Calculated properties

SnCuO₂ in P4mm, free-standing 2D crystal, 4 layers thick by PBE+D3 (remark: doubtful) -> E_vac − E_F 4.8 eV
Hf₂SnS₂Se₄ in Cm by PBE+D3(BJ) -> formation energy from the elements -1.1 eV atom⁻¹
RbAsF₆ in R-3 by r2SCAN meta-GGA -> unit-cell parameter a 7.462 Å, unit-cell parameter c 7.483 Å; vs lab value: a = 7.497 Å (single crystal, single-crystal X-ray diffraction)
Pb₄Te₃S in Pm-3m by HSE06 hybrid DFT (remark: doubtful: it includes the strain energy of another functional's geometry) -> PbS–PbTe mixing energy (Fm-3m endmembers as reference) 63.84 meV/atom
Li₂TaNbO₆ in R3 by DFT (PBEsol) -> atomic volume 11 Å3/atom
MnSe, (001)-oriented film, ≈8 Å thick, Mn → Zn substitution at the outermost Mn sites by DFT (PBE) -> magnetic moment 0.8 μB per atom
Al₇InN₈ in P3m1 by PET-OMat-S (machine-learned potential) -> formation energy from the elements -1.2 eV atom⁻¹
Ga2NAs in R3m, neutral O interstitial, 28-atom cell by DFT (PBE) -> maximum host-atom displacement 2.673 Å
Ge₂SnN₄ in Pm by vdW-DF-cx (remark: doubtful) -> directionally averaged hole effective mass (harmonic mean) 3.734 m_0
NbWMo in Fmm2, (010) facet, 4.6 Å thick by DFT (PBEsol) -> E_vac − E_F 4.6 eV
Fe₂CoNiB₂ in Fmm2, (110) facet, 7.1 Å thick by DFT (PBE) (remark: doubtful: it includes the strain energy of another functional's geometry) -> γ_surf 2.5 J/m2
MgZnO₂ in P3m1, (11-20) facet, 9.8 Å thick by HSE06 hybrid DFT -> VBM depth below vacuum 6.9 eV